formula & space group & case & experiment & method & result \\
\hline
ScAlO$_{3}$ & C2/c, #15 & under an applied pressure of 4 GPa & ScAlO3 (Pnma) at ambient pressure: volume 9.30 Å³/atom (293 K, diffraction) & r2SCAN & volume 9.2 Å³ per atom \\
AuCu$_{2}$Ti & F$\bar{4}$3m, #216 & - & - & SevenNet-0 (machine-learned potential) & elastic constant C11 121.9 GPa; elastic constant C12 144.8 GPa; elastic constant C44 24.50 GPa \\